Calculated properties

monoclinic KYW₂O₈, calculated at 300 K
functional: r2SCAN
lattice thermal conductivity: 2.6 W/(m K)
isotopically pure lattice thermal conductivity: 2.6 W/(m K)
lattice thermal conductivity in 100 nm grains: 2.1 W/(m K)
lattice thermal diffusivity: 1.1 mm²/s
isochoric heat capacity: 2.38 MJ/(m³ K)
heat capacity weighted anharmonic linewidth percent of frequency: 2.0
experiment: thermal conductivity 3.3 W/(m K) (295 K)

tetragonal AgGaGeSe₄ (I4̄)
functional: r2SCAN+rVV10
rms displacement at 298 K (Se, c): 0.114 Å
rms displacement at 298 K (Se, perpendicular to c): 0.112 Å

monoclinic Na₃Ni(CO₃)(PO₄) (P2₁/m)
functional: r2SCAN+U and HSE06
highest polar longitudinal frequency: 1608 cm-1

tetragonal CuIn₅Se₄S₄ (P4̄2m), calculated at 300 K
functional: r2SCAN+rVV10
lattice thermal conductivity: 3.6 W/(m K)
isotopically pure lattice thermal conductivity: 3.7 W/(m K)
lattice thermal conductivity in 100 nm grains: 2.2 W/(m K)
lattice thermal diffusivity: 2.4 mm²/s
isochoric heat capacity: 1.50 MJ/(m³ K)
heat capacity weighted anharmonic linewidth percent of frequency: 1.5

Mg2HfO4 (Fd-3m), electrons
functional: r2SCAN + SOC
highest power factor over relaxation time (300 K): 2.6 ×10¹⁰ W/(m K² s)
highest power factor over relaxation time (600 K): 7.2 ×10¹⁰ W/(m K² s)
highest power factor over relaxation time (900 K): 13 ×10¹⁰ W/(m K² s)

Sb4Se3S3 (Pmc21)
functional: r2SCAN+rVV10
vibrational free energy (50 K): 25 meV/atom
vibrational free energy (100 K): 19 meV/atom
vibrational free energy (200 K): -6 meV/atom
vibrational free energy (298 K): -41 meV/atom
vibrational free energy (600 K): -195 meV/atom
vibrational free energy (1000 K): -458 meV/atom

Ag2GaBSe4 (I-4)
functional: r2SCAN + SOC
undoped Seebeck coefficient with scattering by density of states (900 K): -677 μV/K

wurtzite AlN (P63mc), electrons
functional: PBEsol on HSE06 bands
conductivity mass at 300 K: 0.31 m_e
density of states mass of all valleys at 300 K: 0.31 m_e
effective density of states at 300 K: 0.42 ×10¹⁹ per cm³
modelled Seebeck coefficient at 1e18 per cm3 at 300 K: -320 μV/K
electronic permittivity: 4.00
static permittivity: 7.9

Ba4Mn3ZrO12 (R-3m)
functional: r2SCAN+U
rms displacement along one axis at 298 K (Ba): 0.080 Å
rms displacement along one axis at 298 K (Mn): 0.057 Å
rms displacement along one axis at 298 K (Zr): 0.056 Å
rms displacement along one axis at 298 K (O): 0.081 Å

cubic Cs₂Ba₂(CO₃)₃ (I2₁3)
functional: r2SCAN
highest polar longitudinal frequency: 1484 cm-1

AlPO4 (I-4), electrons
functional: HSE06 + SOC
Seebeck coefficient at 600 K (doping 1e+18 per cm³): -509 μV/K
Seebeck coefficient at 600 K (doping 1e+19 per cm³): -313 μV/K
Seebeck coefficient at 600 K (doping 1e+20 per cm³): -135 μV/K

monoclinic ZnSeO₄·H₂O (C2/c)
functional: r2SCAN
strongest infrared line: 3286 cm-1
strongest infrared line's intensity: 2861 km/mol
total infrared intensity: 7056 km/mol
highest polar longitudinal frequency: 3360 cm-1

hexagonal AgAuAl₂O₄ (P6̄m2)
functional: HSE06 + SOC
undoped conductivity over relaxation time (900 K): 0.0029 ×10¹⁸ per Ω m s

Ba2MgBi2 (Cmc21)
functional: r2SCAN+rVV10 and r2SCAN
strongest Raman line: 93 cm-1
strongest Raman line percent of area: 17
strongest Raman line efficiency: 1600 ×10⁻⁹ per cm per sr
total Raman efficiency: 9500 ×10⁻⁹ per cm per sr
mean electronic permittivity: 10.08

orthorhombic Ba₂GeSe₄ (Ama2)
functional: r2SCAN+rVV10
highest phonon frequency: 285 cm-1
highest longitudinal phonon frequency at gamma: 285 cm-1
mean phonon frequency: 125 cm-1
Debye temperature of the mean phonon frequency: 240 K
widest phonon gap: 57 cm-1
zero point energy: 23.3 meV/atom

orthorhombic Ca₅Ga₂As₆ (Pbam), hole-type charge carriers
functional: r2SCAN + SOC
remark: The undoped crystal's own electrons and holes change the coefficient by 10 μV/K or more up to 10¹⁹ per cm³ at 600 K and up to 10²⁰ at 900 K, and the second set's often at heavier doping and lower temperature too. Those values, of which some even have their sign reversed, hang on the gap, and on giving electrons and holes the same relaxation time. r2SCAN usually makes a gap too narrow. HSE06 gives these bands a gap of 0.69 eV
highest power factor over relaxation time (300 K): 13 ×10¹⁰ W/(m K² s)
highest power factor over relaxation time (600 K): 22 ×10¹⁰ W/(m K² s)
highest power factor over relaxation time (900 K): 27 ×10¹⁰ W/(m K² s)

HgCdTe2 (P-4m2)
functional: r2SCAN + SOC
remark: The undoped crystal's own electrons and holes change the coefficient by 10 μV/K or more up to 10¹⁸ per cm³ at 300 K, up to 10¹⁹ at 600 K and up to 10¹⁹ at 900 K, and the second set's often at heavier doping and lower temperature too. Those values, of which some even have their sign reversed, hang on the gap, and on giving electrons and holes the same relaxation time. r2SCAN usually makes a gap too narrow. HSE06 gives these bands a gap of 0.45 eV
undoped Seebeck coefficient (300 K): -128 μV/K
undoped Seebeck coefficient (600 K): -91 μV/K
undoped Seebeck coefficient (900 K): -79 μV/K

rhombohedral CaSc(BO₃)₂ (R3̄)
functional: r2SCAN
mean phonon frequency: 468 cm-1
Debye temperature of the mean phonon frequency: 897 K
widest phonon gap: 246 cm-1
zero point energy: 87.0 meV/atom
isochoric specific heat at 298 K: 0.838 J/(g K)

cubic Ga₃AlP₄ (P4̄3m), free carriers (electrons)
functional: r2SCAN + SOC
Seebeck coefficient at 300 K (doping 1e+18 per cm³): -517 μV/K
Seebeck coefficient at 300 K (doping 1e+19 per cm³): -321 μV/K
Seebeck coefficient at 300 K (doping 1e+20 per cm³): -143 μV/K
Seebeck coefficient at 300 K (doping 1e+21 per cm³): -49 μV/K

monoclinic Mg₂ScNbN₄ (P2/m)
functional: r2SCAN + SOC
remark: The undoped crystal's own electrons and holes change the coefficient by 10 μV/K or more up to 10¹⁸ per cm³ at 600 K and up to 10¹⁹ at 900 K, and the second set's often at heavier doping and lower temperature too. Those values, of which some even have their sign reversed, hang on the gap, and on giving electrons and holes the same relaxation time. r2SCAN usually makes a gap too narrow. HSE06 gives these bands a gap of 1.08 eV
undoped Seebeck coefficient with scattering by density of states (300 K): -687 μV/K
undoped Seebeck coefficient with scattering by density of states (600 K): -422 μV/K
undoped Seebeck coefficient with scattering by density of states (900 K): -304 μV/K

tetragonal Ba₃MnS₅ (I4/mcm)
functional: r2SCAN+rVV10
mean on site force constant (Ba): 66 N/m
mean on site force constant (Mn): 272 N/m
mean on site force constant (S): 93 N/m

SnSiSe4 (P-42c)
functional: r2SCAN + SOC
remark: The undoped crystal's own electrons and holes change the coefficient by 10 μV/K or more up to 10¹⁸ per cm³ at 600 K and up to 10¹⁹ at 900 K, and the second set's often at heavier doping and lower temperature too. Those values, of which some even have their sign reversed, hang on the gap, and on giving electrons and holes the same relaxation time. r2SCAN usually makes a gap too narrow. HSE06 gives these bands a gap of 1.21 eV
undoped Seebeck coefficient (600 K): -504 μV/K
undoped Seebeck coefficient (900 K): -361 μV/K

hexagonal Al₃BC (P6₃/mmc)
functional: HSE06 + SOC
undoped conductivity over relaxation time (a, 600 K): 0.00085 ×10¹⁸ per Ω m s
undoped conductivity over relaxation time (a, 900 K): 0.039 ×10¹⁸ per Ω m s
undoped conductivity over relaxation time (c, 600 K): 0.00029 ×10¹⁸ per Ω m s
undoped conductivity over relaxation time (c, 900 K): 0.013 ×10¹⁸ per Ω m s

rocksalt YSb
functional: PBEsol + SOC
resistivity rise at 300 K: 0.36 % per K
resistivity at 77 K: 3.1 μΩ cm
current weighted mean free path at 300 K: 26 nm
Drude lifetime at 300 K: 35 fs
electronic thermal conductivity by Wiedemann Franz at 300 K: 37 W/(m K)
plasma energy: 2.7 eV